With GGA-PBEsol, we obtain for YPd₅Se in P4/mmm (+1.5% [001] uniaxial strain) a volume of 16.8 Å³/atom.

Calculations on Cu2ZnGeTe4 in Aem2 with HSE (remark: doubtful: it includes the strain energy of another functional's geometry) yield a formation energy of -0.30 eV/atom.

Calculations on Ba₂IrScO₆ in Fm-3m with GGA-PBEsol yield a magnetic moment of 0.17 μB/atom.

With PBEsol+SOC, we obtain for UPSe in P4/nmm (+1.6% [001] uniaxial strain) a magnetic moment of 0.53 μB/atom. As measured, unstrained UPSe (I4/mmm) has a saturation moment per atom of 0.3433 μB (5 K, spontaneous moment from easy-axis magnetisation).

Calculations on Ba₃BiAs₄ in Immm (+0.75% [001] uniaxial strain) with BEEF-vdW yield a calculated band gap of 0.00 eV.

With r²SCAN, we obtain for TaNb₆WC₄ in P3m1 (at 4 GPa) a density of states within about 0.4 eV of the Fermi level of 0.380 states/eV per atom.

Calculations on CrCoPt6 in P4mm (+2% biaxial strain in the (001) plane, other dimensions held) with HSE yield a magnetic moment of 0.00 μB/atom.

Calculations on LuTeSe2O in P4/nmm with MACE-MPA-0 (machine-learned potential) yield an elastic constant C44 of 8.20 GPa, a Poisson's ratio (Hill average) of 0.315, a longitudinal speed of sound in a polycrystal of 3.104 km/s, a transverse speed of sound in a polycrystal of 1.614 km/s and an elastic Debye temperature of 189.3 K.

With GGA-PBEsol, we obtain for Sr₃Pb₃N₂Bi₂ in P-3m1 (at 3 GPa) a calculated band gap of 0.00 eV.

With optB86b-vdW, we obtain for C₄H₁₆B₅NO₁₁ in P1 a calculated band gap of 5.41 eV.

Calculations on WPb₃S₄Se₄ in R3m with r²SCAN yield a median energy of the optical transitions of 2.268 eV.

Calculations on Mg₂Co₂Pb in P4/mbm with HSE (remark: doubtful: the cell isn't fully relaxed) yield a density of states within about 0.2 eV of the Fermi level of 0.220 states/eV per atom, a spin polarisation near the Fermi level of -2.93 % and a largest spin moment on one atom of 2.002 μB.

With HSE, we obtain for rock-salt ZnO in Fm-3m (+1.5% uniaxial strain along [001], other dimensions held) a calculated band gap of 2.58 eV. Experimentally, unstrained ZnO (phase not stated) has a band gap of 3.2 eV (near room temperature).

With AM05, we obtain for ordered AlSb₀.₅As₀.₅ in P-6m2 (remark: doubtful: it includes the strain energy of another functional's geometry) a formation energy of -0.09 eV/atom.

Calculations on Te (tellurium) in Pm-3m with MACE-MPA-0 (machine-learned potential) yield a longitudinal speed of sound in a polycrystal of 2.919 km/s, a transverse speed of sound in a polycrystal of 1.246 km/s and an elastic Debye temperature of 131.3 K. In experiments on Te (P3221), the transverse speed of sound is 1.41 km/s (polycrystal, 98% dense, ultrasonic pulse-echo) and the Debye temperature is 152 K (calorimetric, handbook value). In experiments on Te (hexagonal, P3121), the longitudinal speed of sound is 2610 m/s (293 K).

With r²SCAN, we obtain for Cd₃PbSe₄ in Pm-3m (cell parameters taken from Cd₃PbS₄) a Poisson's ratio (Hill average) of 0.342, a longitudinal speed of sound in a polycrystal of 4.364 km/s, a transverse speed of sound in a polycrystal of 2.140 km/s and an elastic Debye temperature of 255.7 K.

Calculations on WCo3Si4 in R3 with BLYP yield a formation energy of -0.10 eV/atom.

With r²SCAN, we obtain for Ta₂NbW₅ in Cmmm a density of states within about 0.4 eV of the Fermi level of 0.528 states/eV per atom, a shear modulus (Hill average) of 105.3 GPa, a Young's modulus (Hill average) of 279.7 GPa, a Poisson's ratio (Hill average) of 0.328, a longitudinal speed of sound in a polycrystal of 4.883 km/s and a transverse speed of sound in a polycrystal of 2.471 km/s.

With GGA-PBEsol, we obtain for Ge₆Si₅C₃ in Cm (+1% [001] uniaxial strain) a volume of 16.7 Å³/atom.

Calculations on In₅AsAlP₇ in R3m (biaxially strained by -3% in the (0001) plane, cell otherwise fixed) with r²SCAN yield a mean distance to the nearest neighbour of 2.440 Å, a shortest distance from As to its first shell of neighbours of 2.310 Å and a longest distance from As to its first shell of neighbours of 2.356 Å.

With r2SCAN+rVV10, we obtain for NbMoCo in Cm (at 2.5 GPa) a density of states within about 0.4 eV of the Fermi level of 0.959 states/eV per atom.

With r²SCAN, we obtain for SrGeN₂O₈ in C2/m a mean distance from the N site to its 4 nearest neighbours of 1.387 Å.

Calculations on ScLuO₃ in R-3c with SCAN yield a formation energy of -3.64 eV/atom.

With r²SCAN, we obtain for Hf₂InP in P6₃/mmc a formation energy of -0.86 eV/atom.

With GGA-PBEsol, we obtain for Fe₂CrMn in Fm-3m a lowest optical phonon at the zone centre (negative if imaginary) of 226.4 cm⁻¹.

With SevenNet-0 (machine-learned potential), we obtain for V2CuGa in Ama2 a formation energy of -0.04 eV/atom.

Calculations on RuCuZn₂ in P4/mmm with RPA@r2SCAN yield a formation energy of -0.15 eV/atom.

Calculations on Nb₂Ir₃Co₃ in P-6m2 with r²SCAN yield a density of 14.14 g/cm³, a mean distance to the nearest neighbour of 2.653 Å, a lattice constant a of 5.432 Å, a lattice constant c of 4.317 Å and a mean distance from the Nb site to its 12 nearest neighbours of 2.705 Å.

Calculations on ScNbO4 in I41/amd with r²SCAN yield a volume of 13.1 Å³/atom.

With GGA-PBEsol, we obtain for Mg2CdSe3 in C2/m a calculated smallest direct gap of 0.758 eV.

With GGA-PBEsol, we obtain for Nb₂Mo₂AgCu₃ in P4mm a volume of 14.9 Å³/atom.

Calculations on Sc₄RhCu₂In in R-3m ([0001]–[1-100] shear strain: +1.5%) with PET-OMat-S (machine-learned potential) yield an energy relative to the unstrained cell of 0.468 meV/atom and a shear stress of 0.527 GPa.